Calculated properties

orthorhombic HfZrSn$_2$O$_8$ (No. 47)
functional: HSE06+D3(BJ)
computed direct gap E$_g$,dir: 3.426 eV

CuSnAl (Fmmm)
functional: PET-MAD-S 1.6 (machine-learned potential)
volume per atom: 17.5 Å^3/atom

H2TiTeO6 (R-3)
functional: GGA-PBE
computed VBM–CBM gap: 1.78 eV

InSbSeTe$_2$, sheet, +1.5% biaxial strain in its plane
functional: PET-MAD-S 1.6+D3(BJ) (machine-learned potential)
strain energy E$_s$: 3.798 meV per atom
avg. in-plane σ$_{2D}$ (tension > 0): 1.298 N/m

L21 Ni$_2$CuSn, +1.2% uniaxial strain along [111]
functional: PET-MAD-S 1.6 (machine-learned potential)
strain energy E$_s$: 1.256 meV per atom
tension-positive uniaxial stress: 2.525 GPa

MgCdSn2O6 (R3), +1% biaxial strain in the (0001) plane, other dimensions held
functional: HSE06@PBE
computed direct gap E$_g$,dir: 3.299 eV

trigonal Mg$_3$Zn$_5$O$_8$ (No. 156)
functional: GGA-PBEsol
CBM effective mass: 0.23 m_0

monoclinic V$_3$Sb$_2$O$_8$ (No. 14)
functional: PBE+U
volume per atom: 15.4 Å^3/atom

anatase TiO2 (I41/amd), at 3 GPa
functional: GGA-PBE
volume per atom: 11.5 Å^3/atom
experimental value: TiO2 (I41/amd) at ambient pressure: volume = 11.35 Å³/atom (298 K, diffraction)

sidorenkite (Na$_3$MnCPO$_7$), +1.6% uniaxial strain along [010], other dimensions held
functional: GGA-PBEsol
largest local magnetic moment (spin contribution): 4.379 Bohr magnetons
strain energy E$_s$: 0.755 meV per atom
tension-positive uniaxial stress: 1.538 GPa

tetragonal YScAl$_2$O$_6$ (No. 121)
functional: GGA-PBE
CBM effective mass: 1.11 m_0

tetragonal Ba$_2$NbSnO$_6$ (No. 123)
functional: GGA-PBEsol
D(E) averaged from about 0.2 eV below to about 0.2 eV above E$_F$: 0.298 states/eV per atom